GGA-PBEsol gives Ti [Fm-3m] a density of states within about 0.2 eV of the Fermi level of 1.650 states/eV per atom, a mean Fermi velocity of 3.548 10⁵ m/s, a shear modulus (Hill average) of 35.25 GPa, a Young's modulus (Hill average) of 96.07 GPa, an elastic constant C11 of 135.1 GPa and an elastic constant C12 of 107.2 GPa. Experiment gives Ti (P63/mmc) a shear modulus of 43.8 GPa (293 K) and a Young's modulus of 115.7 GPa (isotropic).
PBE+U predicts that Na2MgV2O7 [P-421m] has a lattice constant a of 8.406 Å and a lattice constant c of 5.224 Å.
GGA-PBE predicts that SiSeI2 [C2/m] (on the lattice of SiSeBr2) has a density of states within about 0.2 eV of the Fermi level of 0.245 states/eV per atom.
GGA-PBEsol predicts that tetragonal HfSrO3 has an energy of formation of -3.51 eV per atom. When HfSrO3 (Pnma) is measured, the formation enthalpy is -1784 kJ/mol (298 K, Kubaschewski's thermochemical tables).
PET-OMat-S (machine-learned potential) predicts that Ni8PI [P-4] has a lowest optical phonon at the zone centre (negative if imaginary) of 29.55 cm⁻¹.
DFT-LDA gives GaKCl2Br2 [C2/m] a computed band gap of 1.49 eV.
GGA-PBEsol predicts that FeNaO2 [R-3m] (+1.6% uniaxial strain along [0001]) has a net moment of 0.25 μB per atom.
PET-OMat-S (machine-learned potential) gives Ti2InTlS6 [Pmm2] (remark: doubtful: it relaxed to a cell whose proportions differ from the given one's by over 8%) a volume of 26.7 Å³ per atom.
DFT-LDA predicts that TiSi [Pm-3m] has a volume of 14.2 Å³ per atom.
WC gives Ce2O2Te [I4/mmm] a computed band gap of 0.00 eV. Experiment gives it an optical gap of 2.1 eV (roughly, at an unstated temperature, from a diffuse-reflectance Tauc plot, on a powder).
revTPSS gives ordered W0.6Mo0.4 [Fmmm] (-2% biaxial strain in the (001) plane) a density of states within about 0.2 eV of the Fermi level of 0.496 states/eV per atom.
GFN1-xTB (tight binding) gives Cu [Fm-3m] a volume of 14.0 Å³ per atom. In experiments on it, the volume is 11.81 Å³/atom (diffraction).
PET-OMat-S (machine-learned potential) gives WGeSi [I4mm] an energy of formation of -0.10 eV per atom.
DFT-LDA gives WS2 [P63/mmc] a shear modulus (Hill average) of 47.94 GPa, a Young's modulus (Hill average) of 114.3 GPa, an elastic constant C11 of 263.3 GPa, an elastic constant C12 of 56.27 GPa, an elastic constant C13 of 10.39 GPa and an elastic constant C33 of 51.26 GPa. As measured, WS2 (P63/mmc) has a Young's modulus of 302.4 GPa (monolayer).
rev-vdW-DF2 gives cubic PdSe2 a volume of 20.1 Å³ per atom. Experiment gives PdSe2 (Pbca) a volume of 21.20 Å³/atom (diffraction).
MACE-MPA-0 (machine-learned potential) predicts that YLuSe2F2 [R-3m] (-0.8% biaxial strain in the (0001) plane) has an energy relative to the unstrained cell of 1.343 meV/atom and a mean in-plane stress, positive in tension of -1.270 GPa.
MACE-MPA-0 (machine-learned potential) gives W5Nb2 [C2/m] (+2% uniaxial strain along [100]) a volume of 16.7 Å³ per atom.
GGA-PBEsol predicts that Ni9PtFeMn [Amm2] has a net moment of 0.99 μB per atom.
GGA-PBE gives ZrTaSi2 [Pmc21] an energy of formation of -0.66 eV per atom.
PBE0 gives ordered Ga0.5Al0.5N [P3m1] a computed band gap of 4.72 eV.
MACE-MPA-0 (machine-learned potential) gives Ag3Rh3Sb2 [P4mm] a lowest optical phonon at the zone centre (negative if imaginary) of 56.28 cm⁻¹.
PBE0 predicts that In3P2As [P3m1] has a computed band gap of 1.67 eV.
GGA-PBE gives Mn2BaAs2 [I4/mmm] (remark: not the ground state) a net moment of 0.71 μB per atom.
PET-MAD-S 1.6 (machine-learned potential) gives InSe [Pnnm] (remark: doubtful: it relaxed to a cell whose proportions differ from the given one's by over 8%) a lowest optical phonon at the zone centre (negative if imaginary) of 37.09 cm⁻¹.